DFT results

BaO in P6₃mc, at the lattice parameters of PbO
functional: DD-RSH-CAM
calculated band gap: 4.44 eV
measured: unstrained BaO (Fm-3m): band gap = 3.95 eV

Ti₂MoRu in Fm3̄m
functional: vdW-DF3-opt1
cell volume per atom: 14.7 Å^3/atom

CaPdPtGa₂ in I4̄m2
functional: SCAN
remark: doubtful: it includes the strain energy of another functional's geometry
enthalpy of formation: -0.89 eV/atom

In₃P₂As in Cm
functional: GGA-PBEsol
Voigt–Reuss–Hill shear modulus: 30.26 GPa
E_VRH: 78.23 GPa
Poisson's ratio ν_H in the Hill approximation: 0.292
Vickers hardness (empirical model): 4.570 GPa
longitudinal wave velocity of the polycrystalline aggregate: 4.512 km s⁻¹
polycrystalline transverse sound velocity: 2.444 km s⁻¹

YScC in P2/m, +2.4% uniaxial strain along [010]
functional: GGA-PBEsol
cell volume per atom: 20.0 Å^3/atom

Pd₃Pt₅B₄ in Cm
functional: HSE
cell volume per atom: 12.8 Å^3/atom

RbLi₂SeCl in I4mm
functional: GGA-PBEsol
minimum optical phonon frequency ω_min at the Γ point (imaginary modes negative): 61.89 cm⁻¹
mean electronic dielectric constant ε_∞: 3.398
mean long-wavelength refractive index: 1.843
Δn (n_e − n_o): -0.054

YRuGa in P6̄2m
functional: GGA-PBEsol
calculated band gap: 0.00 eV

HfZrTi₂Ni₄Ge₄ in Pm
functional: DFT-LDA
cell volume per atom: 15.1 Å^3/atom

NaY₂AgSe₄ in P2/m, uniaxial strain ε = -3% along [010]
functional: HSE
calculated lowest direct bandgap: 2.592 eV
energy difference ΔE with respect to the unstrained lattice: 6.035 meV per atom
σ_uniaxial (tensile > 0): -2.605 GPa

AlGa₃P₂Sb₂ in C2, -3% (100) biaxial strain, out-of-plane dimension fixed
functional: r²SCAN
energy difference ΔE with respect to the unstrained lattice: 23.13 meV per atom
half-trace of the in-plane stress tensor (compression negative): -5.443 GPa

ScNbRh4 in F-43m
functional: PET-OMat-S (machine-learned potential)
minimum optical phonon frequency ω_min at the Γ point (imaginary modes negative): -90.61 cm⁻¹

RbNaTeCl₆ in P312
functional: PET-MAD-S 1.6 (machine-learned potential)
Voigt–Reuss–Hill shear modulus: 4.24 GPa
E_VRH: 11.34 GPa
c11: 20.84 GPa
c12: 11.91 GPa
c13: 8.88 GPa
c33: 11.56 GPa

TaVGe in Imma
functional: N12
enthalpy of formation: -0.37 eV/atom

hexagonal diamond Sn in P6₃/mmc
functional: PBEsol+D3(BJ)+SOC
density of states N(E) averaged over approximately E_F ± 0.2 eV: 0.072 states/eV per atom

GaAlN₂ in R3m, under biaxial strain of -1% in the (0001) plane
functional: GGA-PBEsol
remark: without LO-TO splitting
maximum zone-center phonon frequency (no LO-TO splitting): 715 cm⁻¹